First-principles data

Experimentally, unstrained C4H10N2O4 (P212121) has an optical gap of 5.1 eV (single crystal, UV-vis absorbance and diffuse reflectance edge). According to r2SCAN+D3(BJ)-ATM, orthorhombic C$_4$H$_{10}$N$_2$O$_4$ (space group P2$_1$2$_1$2$_1$) (-1.5% biaxial strain parallel to (001)) has a calculated band-gap energy of 5.27 eV.
At the HSE06+BSE level, C4F6 (space group R-3m) (at 6 GPa) shows a lowest direct exciton binding energy of 4.204 eV, a lowest optically allowed excitonic transition energy of 6.173 eV and a refractive index at λ = 589 nm from the Bethe–Salpeter equation of 1.579.
According to SevenNet-0 (machine-learned potential), triclinic CdLi$_2$SiTe$_4$ (space group P1) has an atomic volume of 30.4 Å^3/atom.
According to EAM (force field), orthorhombic Co$_6$WTa (space group Pmm2) (+2% (001) biaxial strain, out-of-plane dimension fixed) has a strain-induced change in total energy of 14.31 meV per atom and an avg. in-plane stress (+ = tension) of 8.885 GPa.
At the PBEsol level, CdMnTe2 (space group Cm) (-2% biaxial strain in the (001) plane) shows a largest local spin magnetic moment μ$_{spin}$ of 4.083 μ_B, a strain-induced change in total energy of 5.222 meV per atom and an avg. in-plane stress (+ = tension) of -1.308 GPa.
According to r²SCAN, a 2D form of Nb$_2$PdSe$_6$ has a mean NN distance of 2.531 angstrom, a thickness excluding van der Waals radii of 3.877 angstrom, an a of 3.402 angstrom, a unit cell dimension b of 19.03 angstrom and an avg. NN distance at the Se site (3 neighbors) of 2.601 angstrom.
At the r²SCAN level, Ba2RuMgN (space group P4/mmm) shows a C33 of 241.4 GPa, a C44 of 23.82 GPa, a Hill-averaged Poisson ratio of 0.291, a polycrystalline P-wave velocity of 4.072 km/s, a speed of sound (shear waves, polycrystal) of 2.210 km/s and a θ$_D$ from elastic constants of 246.3 K.
According to r²SCAN, tetragonal FeLaSi$_3$ (space group I4mm) (uniaxially strained by -1.5% along [110]) has a DOS near E$_F$ (about ±0.2 eV) of 0.436 states/eV per atom, a strain-induced change in total energy of 2.198 meV per atom and an axial stress under uniaxial loading (tensile positive) of -2.845 GPa.
At the LDA level, cubic CuCo$_4$Ta (space group F$\bar{4}$3m) (+4.5% biaxial strain parallel to (001)) shows a DOS near E$_F$ (about ±0.2 eV) of 1.365 states/eV per atom, a spin polarisation of the electronic states near the Fermi level of -54.71 % and a largest local spin magnetic moment μ$_{spin}$ of 0.874 μ_B.
When ScOI (C2/m) is measured, a = 19.333, b = 3.861, c = 7.224 Å (on the paper's own axes). According to HSE06+D3, monoclinic ScOI (space group C2/m) (-1% biaxial strain parallel to (100)) has an a of 19.82 angstrom, a unit cell dimension b of 3.814 angstrom, a c lattice constant of 7.125 angstrom, a density ρ of 4.644 g/cm^3, a mean NN distance of 2.397 angstrom and a shortest bond length from I to its first coordination sphere of 2.885 angstrom.
According to PBEsol, rhombohedral CsIF$_6$ (space group R$\bar{3}$m) has a median photon energy of the optical transitions of 7.902 eV.
At the HSE06+D3 level, RuO4 (space group C2/c) (remark: doubtful) shows a reciprocal of the direction-averaged inverse hole effective mass of 4.371 m_0.
According to HSE06, orthorhombic Al$_5$Ir$_6$Si (space group Cmmm) (at the lattice parameters of Co$_6$Al$_5$Si) has a DOS near E$_F$ (about ±0.4 eV) of 0.374 states/eV per atom.
According to HSE06+D3, tetragonal Y$_2$La$_2$O$_4$I$_3$Br (space group I4mm) has a calculated band-gap energy of 4.76 eV.
At the HSE06 level, orthorhombic Sr$_3$GeO (space group Pnma) (external pressure of 6 GPa) shows a refractive index at 193 nm of 1.353 and a k at 193 nm of 1.365.
According to MACE-MPA-0 (machine-learned potential), tetragonal Pd$_4$Zr$_3$Sb$_2$As$_2$ (space group I$\bar{4}$2m) has an E$_f$ of -0.67 eV/atom.